Simulation summary

Compound  Symmetry  System  experimental value  Method  Remark  Magnetic moment [μB/atom]
MnPt2Ga  P4/mmm  -  -  PBEsol  not the ground state  1.0
Ni₄Au  R3̄m  at 8 GPa  -  LDA  -  0.4
PbRuTeO₆  P312  +2% biaxial strain in the (0001) plane  -  HISS  -  0.2
FePb₂  P4₂/mnm  -  -  AM05+SOC  not the ground state  0.5
VFe2Cu  I-4m2  -  -  PBEsol+SOC  doubtful  0.7
NbCr₃C₄  Pm3̄m  -  -  r2SCAN+SOC  -  0.8
NiPt₂Zn  P4/mmm  -  -  vdW-DF-C09  -  0.1
Fe₂As₂O₇  C2/m  on the lattice of Fe2P2O7  -  WC  -  0.7
Ba₂IrPdO₆  Fm3̄m  on the lattice of Ba2IrNiO6  -  HSE06  -  0.5
CrSnO4  Cmmm  -  -  optB88-vdW+U  -  0.3
Fe₂NiZnC  P4/mmm  -  -  PBEsol  -  0.5
C38-type MnAlGe  -  +2% biaxial strain in the (110) plane, other dimensions held  unstrained MnAlGe (Cu2Sb type, P4/nmm): saturation moment per atom = 0.567 μB  HSE12  -  1.3
HfCo₂Ga  Fm3̄m  -3% uniaxial strain along [111]  unstrained HfCo2Ga (Fm-3m): saturation moment per atom = 0.15 μB  revTPSS  -  0.3
IrCoCuAl₃  P4mm  -  -  AM05  -  0.0
Y₂Mn₂CoRuGe₄  C222  -  -  optB88-vdW  -  0.6
Ti₂PdAg  Fm3̄m  -  -  vdW-DF2  -  0.5
CoAuNi  I4mm  -  -  r2SCAN+SOC  -  0.9
Co₅Li  P4/mmm  -  -  r2SCAN  -  1.5
CoAl7  Fm-3m  on the lattice of CoPd7  -  LDA  -  0.0
IrRuNi₂Si₂  P4mm  -  -  PBEsol+SOC  -  0.0
ZrV₅O₃  P31m  on the lattice of ZrAg5O3  -  optB88-vdW+SOC  doubtful: the run may have ended in a false, metastable or unconverged electronic or spin state  0.4
PdNO₂F₆  Cmmm  at 1.5 GPa  -  PBEsol  -  0.1
Mn₂Ge₂STe₃  R3m  -  -  HSE06  not the ground state  1.2
PtFe₂Ni  R3̄m  -  -  r2SCAN  -  1.8